crystal & space group & case & experiment & method & remark & result \\
\hline
CrNbHfN$_{3}$ & C2/m, monoclinic & - & - & MS-PBEl & not the ground state; doubtful: it includes the strain energy of another functional's geometry & energy of formation -1.0 eV per atom \\
hexagonal FeGe & P6/mmm & -3% uniaxial strain along [0001] & unstrained FeGe (P213): volume = 12.89 Å³/atom (diffraction) & DFT (PBEsol) & - & volume 14 Å³ per atom \\
YTaN2 & P3m1 & P3m1 order with 25% unlike pairs & - & MACE-MPA-0 (machine-learned potential) & - & volume 12 Å³ per atom \\
Al$_{4}$Ni$_{5}$Mo & P4/mmm, tetragonal & (001)-plane biaxial strain: +1.5%, cell clamped out of plane & - & MS2 & - & density of states within about 0.2 eV of the Fermi level 0.634 states/eV per atom \\
MnPtHf & I4mm, tetragonal & - & - & hybrid DFT (HSE06) & - & net moment 0.0 μB per atom \\
CrNb$_{2}$Ta$_{2}$N$_{5}$ & P$\bar{6}$m2, hexagonal & - & - & DFT (r2SCAN) & - & volume 10 Å³ per atom \\
C$_{4}$H$_{4}$S$_{2}$ & P2$_{1}$, monoclinic & - & - & HSE06+D3 & - & calculated band gap 2.9 eV \\
Ca3ScNSb2 & Immm & - & - & MACE-MPA-0 (machine-learned potential) & - & lowest optical phonon at the zone centre (negative if imaginary) -156.9 cm⁻¹ \\